Computed values

When tetragonal Ga2AsP in P-4m2, no. 115 (SL with (m, n) = (3, 3)) is calculated with GFN1-xTB (tight binding), the volume is 23.2 Å³/atom.

We ran MACE-MPA-0 (machine-learned potential) on orthorhombic Cd2SeSO8 in Amm2, no. 38 (SL with (m, n) = (1, 1)) and found that its volume is 14.6 Å³/atom.

Experiment gives HfV2 (Fd-3m) a volume of 16.97 Å³/atom (diffraction). When C15 HfV2 in Fd-3m is calculated with PET-OMat-S (machine-learned potential), the volume is 16.3 Å³/atom.

In experiments on WS2 (P63/mmc), the volume is 17.68 Å³/atom (diffraction). We ran optB88-vdW on hexagonal WS2 in P63/mmc, no. 194 and found that its volume is 18.4 Å³/atom.